DFT results

HSE06@PBE gives zinc-blende AlAs (+1% biaxial strain parallel to (001)) a calculated smallest direct gap of 2.382 eV. As measured, unstrained AlAs (zincblende, F-43m) has a smallest direct gap of 3.14 eV (300 K, transmission).

HSEsol gives MgCd4Se2Te3 in I-4m2 a calculated smallest direct gap of 1.536 eV.

DFT-HSE06 gives HgSe in P3_221 a calculated smallest direct gap of 1.833 eV. As measured, HgSe (F-43m) has a band gap of 0.0 eV (zero-gap material).

HSE06@PBE predicts that AgLaTe2 in R-3m has a calculated smallest direct gap of 2.643 eV.

DFT-PBEsol gives K3Cl2Br in P-6m2 a calculated smallest direct gap of 4.202 eV.

DFT-r2SCAN predicts that ordered Ge0.4Si0.6 in Imm2 (-0.5% uniaxial strain parallel to [001]) has a calculated smallest direct gap of 0.565 eV.

HSE06@PBE predicts that MgSiP2 in Pna2_1 has a calculated smallest direct gap of 2.673 eV. As measured, MgSiP2 (chalcopyrite, I-42d) has a band gap of 2.03 eV.

GLLB-SC predicts that MgZnSSe in Pmm2 (+1% uniaxial strain parallel to [001]) has a calculated smallest direct gap of 3.571 eV.

B3LYP predicts that ordered In0.25Ga0.75Sb in P-43m (-0.75% biaxial strain parallel to (111)) (remark: doubtful: the run may have ended in a false, metastable or unconverged electronic or spin state) has a calculated smallest direct gap of 0.627 eV. Experiment gives unstrained In0.25Ga0.75Sb (alloy, F-43m) a band gap of 0.5 eV (polycrystal, 300 K, electrical and optical).

B3LYP gives ordered InP0.5Sb0.5 in P3m1 (remark: doubtful: the k-mesh, or the interpolation on it, may be too coarse) a calculated smallest direct gap of 0.530 eV.

DFT-PBE gives cubic Li3Bi in Fm-3m (+2.4% biaxial strain in the (001) plane) a calculated smallest direct gap of 0.975 eV.

HSE06@PBE gives ordered Ge0.75Si0.25O2 in P2 (shear strain of +3% between the [001] and [010] directions) a calculated smallest direct gap of 3.874 eV.

PBE0@PBE predicts that ordered In0.25Al0.75As in Amm2 (-0.5% biaxial strain parallel to (010)) has a calculated smallest direct gap of 2.625 eV.

DFT-PBEsol predicts that ordered Ga0.5Al0.5Sb in R3m (remark: doubtful: the gap is so narrow that the bands may be crossed or inverted) has a calculated smallest direct gap of 0.112 eV.

HSE03 predicts that HgBe2SeTe2 in I-4m2 has a calculated smallest direct gap of 1.229 eV.

HSE06@PBE predicts that Zn2Ga3AlO8 in R-3m (+0.75% biaxial strain parallel to (0001)) has a calculated smallest direct gap of 4.596 eV.

HSE06@PBE gives a sheet of As2Se3 a calculated smallest direct gap of 1.637 eV.

GW (G₀W₀@PBE) predicts that 4H-ZnSe has a calculated smallest direct gap of 2.345 eV. As measured, ZnSe (F-43m) has a band gap of 2.8 eV (0 K).

DFT-PBEsol gives ordered CdS0.5Se0.5 in Pm a calculated smallest direct gap of 0.674 eV.

DFT-PBEsol gives AuCo4InS8 in F-43m (at 4 GPa) a calculated smallest direct gap of 0.539 eV.

BLYP predicts that GeSiO4 in Cmmm has a calculated smallest direct gap of 1.956 eV.

HSE06@PBE gives a free-standing 2D crystal of W3MoS7Te (biaxially strained in plane by -2.4%) a calculated smallest direct gap of 2.269 eV.

DFT-HSE06 gives AsI3 in P-31m a calculated smallest direct gap of 2.549 eV.

DFT-HSE06 predicts that wurtzite BN (biaxially strained by +2% in the (10-10) plane, cell otherwise fixed) has a calculated smallest direct gap of 9.622 eV. Experiment gives BN (hexagonal (h-BN), P63/mmc) a smallest direct gap of 6.45 eV (film, doped, 300 K, photocurrent excitation spectroscopy).